DFT results

Q: What does r2SCAN give for tetragonal PtZnC4N4 (space group P42/mcm) (3 GPa)?
A: The V/N is 17.1 Å3/atom.

Task: estimate the PBEsol result for hexagonal Lu6ZnIn2 (space group P-62m).
Answer: heat of formation -0.27 eV atom⁻¹

In the lab, Bi2S3 (Pnma) shows a volume of 25.11 Å³/atom (diffraction).
Task: estimate the rev-vdW-DF2 result for bismuthinite (bismuth sulfide) (space group Pnma).
Answer: V/N 25.0 Å3/atom

Q: What does r2SCAN+SOC give for monoclinic Y3ScPt4Ag4 (space group Cm) (+3.6% axial strain in the [100] direction)?
A: The D(E) averaged from about 0.4 eV below to about 0.4 eV above E_F is 0.437 states/eV per atom.

Q: What does optB88-vdW give for BaSrPb2Se4 (space group P2/m)?
A: The calculated direct band gap is 1.551 eV.

Q: What does PET-OMat-S (machine-learned potential) give for tetragonal Tl4CdHgSi2Te8 (space group P-42m)?
A: The heat of formation is -0.26 eV atom⁻¹.

Task: estimate the HSE06 result for monoclinic Y3Sc2SiTe5 (space group C2/m) (+1.6% biaxial strain parallel to (010)).
Answer: calculated energy gap 0.00 eV

Task: estimate the PBEsol result for full-Heusler YPd2Bi.
Answer: D(E) averaged from about 0.4 eV below to about 0.4 eV above E_F 0.341 states/eV per atom